DFT results

As measured, Pd2Si (P-62m) has a formation enthalpy of -240 kJ/mol, or -0.828 eV/atom (298 K). GGA-PBEsol gives palladosilicide (dipalladium silicide) a formation energy of -0.76 eV/atom. PBE+D3(BJ) predicts that In2Ga2SSe3 [P3m1] has a lattice constant a of 3.859 Å, a lattice constant c of 16.16 Å, a density of 5.083 g/cm³ and a mean distance to the nearest neighbour of 2.540 Å. GGA-PBEsol predicts that TiSi₂O₆ [No. 21] has a computed smallest direct gap of 4.155 eV. LDA gives ordered Ba₀.₅Sr₀.₅HfO₃ [No. 123] a volume of 13.7 Å³/atom. MACE-MPA-0 (machine-learned potential) gives Fe₂MnNi [No. 156] an elastic constant C44 of 55.40 GPa, a Poisson's ratio (Hill average) of 0.280, a longitudinal speed of sound in a polycrystal of 5.313 km/s, a transverse speed of sound in a polycrystal of 2.937 km/s and an elastic Debye temperature of 437.3 K. AM05 predicts that α-cadmium(II) sulfate [No. 31] (+3% equibiaxial strain in (001)) has a lowest optical phonon at the zone centre (negative if imaginary) of 49.98 cm⁻¹. GGA-PBEsol gives La₃FeAl₂O₉ [No. 123] (pressurized to 12 GPa) a volume of 10.3 Å³/atom. GGA-PBE gives a nanosheet of hafnium dioxide (remark: doubtful) a mean distance to the nearest neighbour of 1.958 Å, a height between the outermost atoms of 4.238 Å, a lattice constant a of 4.838 Å, a lattice constant b of 5.855 Å and a mean distance from the Hf site to its 4 nearest neighbours of 2.012 Å. optB88-vdW predicts that NaAu₃S₂ [No. 12] (remark: doubtful: it includes the strain energy of another functional's geometry) has a formation energy of -0.29 eV/atom. SevenNet-0 (machine-learned potential) predicts that ScIrSi3 [I4mm] has a bulk modulus of 130 GPa. MACE-MPA-0 (machine-learned potential) gives ordered Sn₀.₅Ge₁.₅SiN₄ [No. 6] (uniaxially strained by +2.4% along [100]) a volume of 12.8 Å³/atom. PET-OMAD-S (machine-learned potential) predicts that δ′-dititanium nitride (+1% equibiaxial strain in (001)) has an energy relative to the unstrained cell of 3.012 meV/atom and a mean in-plane stress, positive in tension of 3.830 GPa. Experiment gives RbF (Fm-3m) a density of 3.74 g/cm³ (rock-salt) and a = 5.63 Å (NaCl structure, x-ray diffraction). GGA-PBE gives rock-salt RbF [Fm-3m] a density of 3.666 g/cm³, a mean distance to the nearest neighbour of 2.871 Å, a lattice constant a of 5.741 Å and a shortest distance from Rb to another atom of 2.871 Å. PBE+U predicts that Fe₂P₃O₁₀ [No. 11] has a lattice constant a of 4.748 Å, a lattice constant b of 8.521 Å, a lattice constant c of 8.983 Å and a β of the conventional cell of 97.70 °. In experiments on unstrained CaCO3 (calcite, R-3c), a = 5.018, c = 17.141 Å (natural red vein calcite, minor impurities). In experiments on unstrained CaCO3 (trigonal (marble), R-3c), the density is 2.71 g/cm³. r²SCAN gives calcite CaCO3 [R-3c] (+0.8% biaxial strain in the (0001) plane) a lattice constant a of 5.061 Å, a lattice constant c of 16.77 Å, a density of 2.680 g/cm³, a mean distance to the nearest neighbour of 1.508 Å, a shortest distance from O to its first shell of neighbours of 1.292 Å and a longest distance from O to its first shell of neighbours of 1.292 Å. rev-vdW-DF2 gives BiRuO₃ [No. 99] (pressurized to 5 GPa) a change in volume of -3.121 %. HSE06@PBE predicts that ordered Mg₀.₇₅Zn₀.₂₅O [No. 44] (uniaxially strained by -2% along [100]) has a computed smallest direct gap of 4.312 eV. GGA-PBEsol gives ordered K₀.₅Cs₀.₅Cl₀.₅I₀.₅ [No. 123] (pressurized to 0.5 GPa) a computed smallest direct gap of 3.961 eV. GGA-PBEsol predicts that SbFeO3 [R3c] (no spin) has a density of states within about 0.2 eV of the Fermi level of 0.781 states/eV per atom. GGA-PBE predicts that KLaTiNbO₆ [No. 216] (remark: doubtful: it includes the strain energy of another functional's geometry) has a formation energy of -2.89 eV/atom. PBE+D3(BJ) gives SnSSe [No. 164] (-0.8% equibiaxial strain in (0001)) a strain normal to the (0001) plane of 0.786 %. When SrZrO3 (Pnma) at ambient pressure is measured, the volume is 13.79 Å³/atom (diffraction). PET-OMat-S+D3(BJ) (machine-learned potential) predicts that cubic strontium zirconium oxide (pressurized to 2.5 GPa) has a volume of 14.1 Å³/atom. PET-OMat-S (machine-learned potential) predicts that PtNi₃GeSi₃ [No. 6] has a formation energy of -0.45 eV/atom. r²SCAN gives WMoRu5Ir [Amm2] (+3.6% shear strain between [100] and [001]) a density of states within about 0.2 eV of the Fermi level of 0.811 states/eV per atom, an energy relative to the unstrained cell of 10.80 meV/atom and a shear stress of 6.706 GPa.